According to r²SCAN+D3(BJ), a Sc atom occupying a Hf lattice site in HfTe2 (hafnium telluride) in P63mc (on 1 of 8 sublattice sites) has a density of states within about 0.4 eV of the Fermi level of 0.193 states/eV per atom.
According to DFT-LDA, a Si atom occupying an Al lattice site (site 2 of 3) in InAl3N2P2 in P3m1 (on 1 of 12 sublattice sites) (remark: doubtful: it includes the strain energy of another functional's geometry) has a substitution energy of 2.1 eV.
At the evGW0@r²SCAN level, a Pb atom occupying a Sc lattice site in K3ScCl6 (potassium scandium chloride) in R-3 (on 1 of 4 sublattice sites) shows a computed widest gap near the Fermi level of 4.111 eV and a computed gap between filled and empty levels of 2.464 eV.
Experimentally, GeS2 (phase not stated) has a formation enthalpy of -125.4 kJ/mol, or -0.4332 eV/atom (298 K). According to GGA-PBEsol, tetragonal GeS2 in I-42d has an energy of formation of -0.3 eV per atom.
When ErGa (Cmcm) is measured, the ordered moment is 8.7 μB (for Er, 3 K, high-resolution neutron powder diffraction). At the GGA-PBEsol level, ErGa intermetallic in Cmcm shows a density of states within about 0.2 eV of the Fermi level of 3.943 states/eV per atom, a mean Fermi velocity of 0.593 10⁵ m/s, a spin polarisation near the Fermi level of -82.93 % and a largest spin moment on one atom of 2.558 μB.
According to BLYP+D3(BJ), a freestanding sheet of AlSe (aluminum selenide) in P63mc (2 layers thick) has a computed smallest direct gap of 2.548 eV.
According to PBEsol0, PbGeO4 in Pnc2 has a computed band gap of 2.1 eV.
According to GGA-PBEsol, the (10-10) surface of UAu2 in P6/mmm (12.4 Å film) (remark: not the ground state) has a net moment of 1.0 μB per atom.
At the HSE level, a neutral missing O atom (next to 2 H) in kieserite-type H2NiSeO5 (36-site supercell) shows a computed widest gap near the Fermi level of 4.650 eV, a computed gap between filled and empty levels of 4.650 eV, a net spin moment of the cell of 8 μB and a largest spin moment on one atom of 1.750 μB.
According to HSE, a Br atom occupying a S lattice site (next to 1 Cr, 2 Ga and 1 Mg) in MgCrGaS4 (magnesium chromium gallium sulfide) in Imma (on 1 of 16 sublattice sites) has a substitution energy of 0.5 eV.
At the r²SCAN level, TaWN (tantalum tungsten nitride) in P3m1 shows a volume of 13 Å³ per atom.
At the r²SCAN level, a Se atom occupying a B lattice site in AlB2-type TiB2 in P6/mmm (on 1 of 16 sublattice sites) shows a substitution energy of 6.7 eV.
At the r²SCAN+rVV10 level, a neutral missing Fe atom (site 1 of 3) in Fe5Ga3 intermetallic in Cmmm (32-atom cell, Fe-rich growth conditions) (remark: doubtful: it includes the strain energy of another functional's geometry) shows a defect formation energy of 1.6 eV.
At the GGA-PBEsol level, a W atom occupying a Ta lattice site in TaNb2Ru5 intermetallic in Pbam (on 1 of 4 sublattice sites) shows a density of states within about 0.4 eV of the Fermi level of 0.591 states/eV per atom.
At the GGA-PBEsol level, the neutral C interstitial in TiCuAl6 intermetallic in Cmmm (32-site supercell) shows a density of states within about 0.4 eV of the Fermi level of 0.416 states/eV per atom.
According to DFT-LDA, a freestanding sheet of 1T-PtSe2 in P-3m1 (thickness 1 layer) has an electron affinity of 4.6 eV.
According to r²SCAN, the (110) facet of HfFeRhAl intermetallic in F-43m (10.8 Å thin film) has a density of states within about 0.2 eV of the Fermi level of 0.355 states/eV per atom, a spin polarisation near the Fermi level of -8.01 % and a largest spin moment on one atom of 2.303 μB.
At the HSE level, a neutral Br antisite on the Y site in a sheet of YBr3 (yttrium bromide) (32-site supercell) shows an ionization potential of 7.5 eV.
According to r²SCAN+rVV10, a Co atom occupying a Hg lattice site in Cu2HgSnTe4 (copper mercury tin telluride) in I-42m (on 1 of 4 sublattice sites) has a substitution energy of 0.4 eV.
According to GGA-PBEsol, the (101) facet of CaMg2Cu4 intermetallic in I4/mcm (11.1 Å thin film) has a surface energy of 1.1 J/m².
At the r²SCAN level, the α-RhBi2(010) surface (6.8 Å thin film) shows a surface energy of 0.8 J/m².
According to HSE, a (100) surface slab of FeIr2Rh intermetallic (t_film ≈ 8 Å, surface ∥ parent {110}_tet, Cr replacing the outermost Fe) has a computed band gap of 0.0 eV.
At the r²SCAN level, the (10-11) facet of Au2SnSb2 (gold tin antimonide) in R-3m (10.6 Å thin film) shows a work function of 4.7 eV.
At the PET-OMAD-S (machine-learned potential) level, Sc2Pd4ZnIn intermetallic in R-3m shows a volume of 16 Å³ per atom.
At the PET-MAD-S 1.6 (machine-learned potential) level, a neutral missing Zr atom (next to 1 B and 5 N) in Zr5BN4 in I4/m (30-atom supercell, elemental reference states) shows a defect formation energy of 4.5 eV.
According to optPBE-vdW, the (11-20) facet of YScCu2O4 (yttrium scandium copper oxide) in P-3m1 (6.7 Å thin film) has an ionization potential of 4.4 eV.
At the GGA-PBEsol level, the (100) facet of Zr2TiGa2 intermetallic in P4/mbm (3.5 Å thin film) shows a net moment of 0.2 μB per atom.
Measurements on Bi2Pd (α, C2/m) find a band gap of 0 eV (a metal, no gap). According to HSE, Bi2Pd intermetallic in Fm-3m has a computed band gap of 0.0 eV.
At the GGA-PBEsol level, the (101) surface of NdFe2Si2 in I4/mmm (7.3 Å film) shows a work function of 4.6 eV.
At the r²SCAN level, the (101) facet of SrNi4Sn2 intermetallic in I4/mcm (13.7 Å thin film) shows a mean distance to the nearest neighbour of 2.547 Å, a distance between the film's outermost nuclei of 12.75 Å and a shortest distance between two atoms of 2.299 Å.
According to r²SCAN+SOC, the (10-10) surface of YScN2 in R-3m (3.8 Å film) (remark: doubtful: it includes the strain energy of another functional's geometry) has a surface energy of 2.0 J/m².
According to r²SCAN, Sb substituting for P (9-fold site) in MgCo6P4 in P-6m2 (1 in 12) has a substitution energy of 3.3 eV.